Compound	Space group	System	Method	Remark	Result	measured
rock salt tantalum(IV) carbide	-	(001)-plane biaxial strain: +1.6%	r²SCAN	-	volume 11.5 Å³ per atom	unstrained TaC (Fm-3m): volume 11.04 Å³/atom (diffraction)
Fe2Pt3Pd7	C2/m	-	r²SCAN	-	longitudinal speed of sound in a polycrystal 4.686 km/s; transverse speed of sound in a polycrystal 2.269 km/s; elastic Debye temperature 310.3 K	-
TiMnFePt	Pmmm	uniaxial strain ∥ [001]: +2.4%	GGA-PBEsol	-	volume 13.4 Å³ per atom	-
HfZr2SSe5	P3m1	-	LDA	doubtful: it includes the strain energy of another functional's geometry	energy of formation -1.38 eV per atom	-
InSeCl	Pmmn	on the lattice of ScSeCl	r2SCAN50	-	theoretical band gap 4.00 eV	-
VAg8	I4/mmm	spins alternating (001) planes	r²SCAN	doubtful: it includes the strain energy of another functional's geometry	energy relative to the ferromagnetic start 40.65 meV per V atom	-
ilmenite-type MgGeO3	R-3	-1% uniaxial strain along [1-100]	DD-RSH-CAM	-	theoretical band gap 7.87 eV	unstrained MgGeO3 (Pbca): optical gap 5.68 eV (polycrystal, 295 K, diffuse reflectance)
UAg2Si2	I4/mmm	-	GGA-PBEsol	-	energy of formation -0.08 eV per atom	-